Calculated properties

compound	space group	case	expt.	functional	theoretical E$_{g}$ (direct) [eV]
ordered InP$_{0.5}$As$_{0.5}$	R3m, rhombohedral	-	-	HSEsol	0.487
cubic AgTaO$_{3}$	-	-3% biaxial strain in the (001) plane, other dimensions held	-	DFT-PBEsol	2.026
Sc$_{2}$BN$_{3}$	P3m1, trigonal	-	-	B3LYP	3.550
As$_{2}$O$_{5}$	Fdd2, orthorhombic	+2.4% biaxial strain in the (100) plane, other dimensions held	-	DFT-PBEsol	2.133
ordered InSe$_{0.5}$S$_{0.5}$	Pmn2$_{1}$, orthorhombic	+1.6% biaxial strain in the (001) plane	-	GW (G0W0@PBE)	2.219
YTlS$_{2}$	P6$_{3}$/mmc, hexagonal	-	-	B3LYP	3.631
SiSn	P63mc	at 2 GPa	-	DFT-r2SCAN	0.746
Ca$_{4}$PSbO	I4mm, tetragonal	+0.8% biaxial strain in the (001) plane	-	DFT-PBE	1.344
cubic Hf3N4	I-43d	-	band gap = 1.8 eV (cubic (c-Hf3N4))	DFT-PBE	1.170
tausonite (SrTiO$_{3}$)	-	+0.8% biaxial strain in the (001) plane	unstrained SrTiO3 (perovskite, Pm-3m): smallest direct gap = 3.75 eV (ellipsometry)	DFT-PBE	2.139
ordered Ba$_{0.5}$Sr$_{0.5}$O	R$\bar{3}$m, rhombohedral	-	-	HSEsol	3.948
Hg$_{3}$AsSe$_{4}$I	-	sheet, +2% biaxial strain in its plane	-	HSE06@PBE	2.661
MgPbZnS$_{3}$	Imm2, orthorhombic	at 4 GPa	-	PBE0@PBE	2.830
InS	C2/m, monoclinic	+0.5% biaxial strain in the (001) plane	unstrained InS (orthorhombic, Pnnm): smallest direct gap = 2.58 eV (single crystal, 10 K, optical absorption)	r2SCAN0	2.913
beta-GaS	P63/mmc	-	smallest direct gap = 2.92 eV (modulated reflectance at room temperature)	LAK	2.740
AgBF$_{4}$	Cmcm, orthorhombic	-	-	DFT-PBEsol	3.125
Ta$_{2}$O$_{5}$	Pmm2, orthorhombic	-	Ta2O5 (Amm2): band gap = 4.0 eV (powder, diffuse reflectance)	DFT-PBEsol	2.670
B$_{2}$S$_{2}$Te	I4$_{1}$md, tetragonal	-3.6% uniaxial strain along [110]	-	GW (G0W0@PBE)	2.506
tetragonal SiS$_{2}$	I$\bar{4}$2d, tetragonal	+1.6% biaxial strain in the (001) plane	-	HSE06@PBE	4.485
SiO2	I4/mmm	-	SiO2 (P42/mnm): optical gap = 8.75 eV (single crystal, 290 K, optical absorption threshold)	HSE06@PBE	7.172
SnSe$_{2}$O$_{6}$	Pa$\bar{3}$, cubic	-0.75% uniaxial strain along [001]	-	DFT-r2SCAN	3.808
ZnPb$_{3}$O$_{4}$	P4mm, tetragonal	on the lattice of ZnSn3O4	-	PBE0@PBE	3.617
ordered Sn$_{0.25}$Ge$_{0.75}$Se$_{0.25}$Te$_{0.75}$	Cm, monoclinic	+2% biaxial strain in the (001) plane, other dimensions held	-	DFT (LDA)	0.605
cubic CsSnBr$_{3}$	-	-	-	DFT-r2SCAN	0.690